compound & space group & system & method & remark & net spin moment [Bohr magnetons per atom] & measured \\
\hline
AlCo$_{2}$Cu & Fm-3m & - & GGA-PBEsol & - & 0.30 & - \\
GeMn$_{2}$Pt & P4/mmm & -2.4% uniaxial strain along [100] & r²SCAN & - & 1.97 & - \\
CaCrMnP$_{2}$ & I-4m2 & -3% biaxial strain in the (100) plane & GGA-PBEsol & - & 0.59 & - \\
BLaNTi & P4/nmm & - & r²SCAN+rVV10 & - & 0.38 & - \\
CCr$_{2}$Ge$_{2}$La & P4/mmm & - & HSE & - & 0.75 & - \\
F$_{6}$FeLi & R-3 & on the lattice of LiOsF6 & DD-PBE0 & - & 0.38 & - \\
Y2CrN & R-3m & +3% biaxial strain in the (0001) plane, other dimensions held & DFT-LDA & - & 0.98 & - \\
ScCo2Pb & Fm-3m & - & r²SCAN+SOC & - & 0.39 & - \\
1T-MnSe$_{2}$ & - & +2.25% biaxial strain in the (0001) plane & optB86b-vdW & - & 0.95 & MnSe2 (P-3m1): saturation moment per atom 1.3 μB (monolayer, film, approximate, MBE-grown on GaSe-seeded GaAs) \\
CuIrNi & P3m1 & - & r²SCAN & - & 0.37 & - \\
MnRh & Pm-3m & +1.6% biaxial strain in the (110) plane & HSEsol & - & 2.42 & - \\
TiWS2Te2 & P-6m2 & +2% uniaxial strain along [11-20] & DFT-LDA & - & 0.00 & - \\
CoMo$_{3}$ & C2/m & - & r²SCAN & - & 0.54 & - \\
Co$_{2}$Ni$_{2}$SnY & Cmmm & - & SCAN+rVV10 & - & 0.66 & - \\
Co$_{2}$FeHf$_{3}$Pt$_{6}$ & C2/m & - & PBEsol+SOC & - & 0.30 & - \\
hcp Co & - & +1% uniaxial strain along [1-100] & HSE & doubtful: the cell isn't fully relaxed & 2.15 & unstrained Co (hcp, P63/mmc): saturation moment per atom 1.71 μB \\
Sr2FeO2F2 & I4/mmm & -3.6% uniaxial strain along [110] & GGA-PBEsol & - & 0.39 & - \\
AlCo$_{4}$Ga$_{5}$Rh$_{2}$ & I4/mmm & - & vdW-DF2 & - & 0.08 & - \\
YMn2Ga2C & P4/mmm & -3% uniaxial strain along [100], other dimensions held & HSE & - & 0.95 & - \\
CrFeCoGe & F-43m & - & OFR2 & doubtful & 0.74 & saturation moment per atom 0.7625 μB (polycrystal, 1.8 K, VSM) \\
CoPt$_{7}$ & I4/mmm & - & HSE & - & 0.59 & - \\
ordered Ti$_{0.2}$Hf$_{0.8}$ & R-3m & - & GGA-PBEsol & doubtful & 0.29 & - \\
S$_{2}$V & R-3m & - & rVV10 & - & 0.19 & - \\
CuInNi & Imma & on the lattice of NiAuIn & GGA-PBEsol & - & 0.00 & - \\
Al$_{3}$Hf$_{2}$MnTi & P6mm & - & GGA-PBEsol & - & 0.16 & - \\
FePd & I4$_{1}$/amd & - & DFT-LDA & - & 1.56 & FePd (disordered fcc, Fm-3m): saturation moment per atom 1.5 μB (298 K, atomically disordered) \\
NiAuTe & F-43m & on the lattice of NiCuTe & r²SCAN & - & 0.00 & - \\
Pt$_2$FeCr & I$\bar{4}$m2, #119 & - & HSE & - & 0.02 & - \\
Ti3WO8 & Immm & - & r²SCAN & - & 0.16 & - \\
FeKLa$_{2}$O$_{6}$ & R-3 & - & AM05 & - & 0.30 & - \\
CaCo2O6 & P-31m & +1.5% uniaxial strain along [11-20] & HSE & - & 0.44 & - \\
Au$_{3}$Mn$_{4}$Rh & I4/mmm & - & PBEsol+SOC & not the ground state & 2.06 & - \\